Computed values

TlPbI3 [Pm-3m] / r²SCAN / volume 49.5 Å³ per atom; vs observed: TlPbI3 (Cmcm): volume = 40.81 Å³/atom (diffraction)
Ag5CuSn2 [Pm] / PBE / volume 18.7 Å³ per atom
SrTeO3 [P21/m] / SevenNet-l3i5 (machine-learned potential) / volume 17.1 Å³ per atom; vs observed: SrTeO3 (C2): volume = 17.89 Å³/atom (295 K, diffraction)
LaZn3Si2 [P6/mmm] / PET-MAD-S 1.6 (machine-learned potential) / volume 18.1 Å³ per atom
Hf2Zn [I4/mmm] / MACE-MPA-0 (machine-learned potential) / volume 19.7 Å³ per atom
ZrTiO4 [P21/m], -1.5% biaxial strain in the (100) plane / PBE / volume 10.9 Å³ per atom
VI2 [P-3m1] / PBE+D3(BJ) / volume 30.7 Å³ per atom
Ga2SeS [P-6m2], at 1 GPa / LDA / volume 21.4 Å³ per atom
Sb [Pm-3m] / r²SCAN / volume 29.4 Å³ per atom; vs observed: volume = 31.55 Å³/atom (diffraction)
CdZn2Se3 [P3m1], +1.5% uniaxial strain along [11-20] / PET-MAD-S 1.6 (machine-learned potential) / volume 24.9 Å³ per atom
Ti3Pt2CuAl6 [Imm2], +3% biaxial strain in the (010) plane / PET-OMAD-S (machine-learned potential) / volume 15.2 Å³ per atom
AuPb4 [Ccce] / MACE-MPA-0 (machine-learned potential) / volume 30.2 Å³ per atom